Computed values

* FeIn2Si [P63/mmc]: HSE06 (remark: doubtful: it relaxed to a cell whose proportions differ from the given one's by over 8%) magnetization M 0.7 Bohr magnetons per atom
* O8PVY2 [I-4m2]: HLE16 (remark: doubtful) reciprocal of the direction-averaged inverse hole effective mass 5.766 m_e
* Ge5Si3 [R3m]: vdW-DF-C09 atomic volume 22 Å³ per atom
* MgInAlSe2S2 [C2]: PET-OMAD-S (machine-learned potential) vt (polycrystal) 2.111 km/s, elastic-constant Debye temperature TD 239.7 K
* CaP2 [P21/m]: RPA@r2SCAN (remark: doubtful: it includes the strain energy of another functional's geometry) ΔEf -0.8 eV/atom
* AsGe5Ta3 [C2]: HSE06 theoretical band gap 0.0 eV
* Al4BiNP2 [P-4m2]: BEEF-vdW electronic DOS in a window of about ±0.2 eV centered on the Fermi energy 0.160 states/eV per atom
* Ag3K2NaSb2 [R-3m]: LDA me* 0.31 m_e
* AlCd2Zn3 [R-3m]: vdW-DF-cx electronic DOS in a window of about ±0.2 eV centered on the Fermi energy 0.321 states/eV per atom
* Li2GaBS4 [I-4]: PBEsol0 theoretical band gap 4.6 eV
* alpha-quartz silica: LDA atomic volume 12 Å³ per atom; vs observed: volume = 12.58 Å³/atom (diffraction)
* α-SnS [Pnma], +3% biaxial strain in the (001) plane: AM05 (remark: without LO-TO splitting) maximum zone-center phonon frequency (no LO-TO splitting) 279 1/cm
* 10H-silicon carbide [P3m1], +0.5% uniaxial strain along [0001]: PBEsol strain energy Es 0.428 meV atom⁻¹, uniaxial normal stress (compression negative) 2.647 GPa
* Cu2TiY [P4/mmm], on the lattice of YTiRu2: PBEsol magnetization M 0.2 Bohr magnetons per atom
* CdO5Sn4 [I-4m2], on the lattice of CdZn4O5: HSE06 electronic DOS in a window of about ±0.2 eV centered on the Fermi energy 0.174 states/eV per atom
* KLa2NbO6 [C2/m], -1% biaxial strain in the (001) plane: r2SCAN atomic volume 16 Å³ per atom